DFT results

compound & symmetry & system & theory & remark & result & measured \\
\hline
Pb₅C₄Ge & #156 & - & rVV10 & - & density 8.614 g/cm³; mean distance to the nearest neighbour 2.393 Å; lattice constant a 3.898 Å; lattice constant c 16.95 Å; mean distance from the Pb site to its first shell of neighbours 2.368 Å & - \\
GeSi₆C₇ & #160 & - & GFN1-xTB (tight binding) & - & density of states within about 0.4 eV of the Fermi level 0.224 states/eV per atom & - \\
SnMg₂SiN₄ & #82 & +3% biaxial (100) strain at constant perpendicular cell length & DFT-PBEsol & - & mean electron effective mass 0.23 m_e & - \\
La2Cu9Mn3P7 & Pm & - & DFT-PBE & - & lattice constant a 9.586 Å; lattice constant b 3.893 Å; lattice constant c 9.595 Å; β of the conventional cell 119.9 ° & - \\
TiGeSi & #22 & - & PET-OMat-S (machine-learned potential) & - & formation energy -0.46 eV/atom & - \\
Mo₂Zr₂C₃Si & #186 & ε_[0001] = -1%, uniaxial & PET-MAD-S 1.6 (machine-learned potential) & - & energy relative to the unstrained cell 0.752 meV/atom; uniaxial stress, positive in tension -1.923 GPa & - \\
HfNbTi2O8 & Cmm2 & - & SCAN & - & largest spin moment on one atom 0.384 μB & - \\
4H diamond (C) & P63/mmc & - & GFN1-xTB (tight binding) & - & shear modulus (Hill average) 510.9 GPa; Young's modulus (Hill average) 1160 GPa; elastic constant C11 1250 GPa; elastic constant C12 215.3 GPa; elastic constant C13 114.2 GPa; elastic constant C33 1381 GPa & C (diamond, Fd-3m): shear modulus = 530 GPa, Young's modulus = 1141 GPa (indenter tip) \\
CrPC & R-3m & at 2 GPa & rev-vdW-DF2 & - & volume 10.6 Å³/atom & - \\
NbTaMgO₆ & #113 & under uniaxial strain of -2.4% in the [001] direction, other dimensions fixed & HSE06@PBE & - & calculated smallest direct gap 4.429 eV & - \\
Hf2Ti3O10 & R-3m & - & DFT-PBE & - & lattice constant a 3.518 Å; lattice constant c 42.00 Å; density 7.309 g/cm³; mean distance to the nearest neighbour 2.076 Å; shortest distance from Ti to its first shell of neighbours 2.002 Å; longest distance from Ti to its first shell of neighbours 2.132 Å & - \\
wurtzite GaAs & P63mc & - & DFT-PBEsol & - & lattice constant a 4.011 Å; lattice constant c 6.610 Å; density 5.218 g/cm³; mean distance to the nearest neighbour 2.461 Å & a = 3.989, c = 6.564 Å (powder); GaAs (cubic, F-43m): density = 5307 kg/m³, or 5.307 g/cm³ (single crystal) \\
NbTa & #129 & P4/nmm ordered phase, 75% dissimilar pairs & PET-OMat-S (machine-learned potential) & - & volume 18.3 Å³/atom & - \\
Fe3Pt2Ni3 & P-4m2 & - & DFT-r2SCAN & - & density of states within about 0.2 eV of the Fermi level 0.700 states/eV per atom; spin polarisation near the Fermi level -60.46 %; largest spin moment on one atom 3.216 μB & - \\
ZrS & #129 & -2.25% biaxial (001) strain at constant perpendicular cell length & revPBE & - & density of states within about 0.2 eV of the Fermi level 0.693 states/eV per atom; energy relative to the unstrained cell 20.66 meV/atom; mean in-plane stress, positive in tension -8.002 GPa & - \\
AlGa₃ & #139 & 4 GPa & PET-OMat-S (machine-learned potential) & without LO-TO splitting & highest zone-center phonon frequency 208 cm-1 & - \\
TiNbSi2 & Immm & -3.6% uniaxial strain along [010] & DFT-r2SCAN & - & density of states within about 0.2 eV of the Fermi level 0.497 states/eV per atom; mean Fermi velocity 5.567 10⁵ m/s & - \\
Ge₂Sc₂Te₅ & #164 & +2.4% biaxial (0001) strain at constant perpendicular cell length & HSEsol & - & calculated band gap 1.19 eV & - \\
NiPtFe₂ & #65 & - & PET-OMat-S (machine-learned potential) & - & volume 12.7 Å³/atom & - \\
NbHfTe₄ & #10 & in the HfVTe₄ lattice & DFT-r2SCAN & - & density of states within about 0.2 eV of the Fermi level 0.552 states/eV per atom & - \\
Zn₂Hg₂S₃Te & #156 & [11̄00]–[0001] shear strain: +4.5% & DFT-PBE & - & mean distance to the nearest neighbour 2.497 Å; shortest distance from Zn to its first shell of neighbours 2.367 Å; longest distance from Zn to its first shell of neighbours 2.681 Å & - \\
Sn₂CdPbS₄ & #12 & -0.75% biaxial strain parallel to (100) & MACE-MPA-0 (machine-learned potential) & - & energy relative to the unstrained cell 0.494 meV/atom; mean in-plane stress, positive in tension -0.419 GPa & - \\
CdMg₃N₂I₂ & #35 & ε_[010] = +0.8%, uniaxial & HSE06@PBE & doubtful: the step to a band edge, which was taken from another method's bands, may not hold here & calculated smallest direct gap 1.781 eV & - \\
NiPtCoFe & #47 & +0.8% biaxial strain parallel to (010) & DFT-PBEsol & - & net magnetic moment 1.39 μB/atom & unstrained NiPtCoFe (alloy, Fm-3m): saturation moment per atom = 1.452 μB (50 K, isothermal magnetization) \\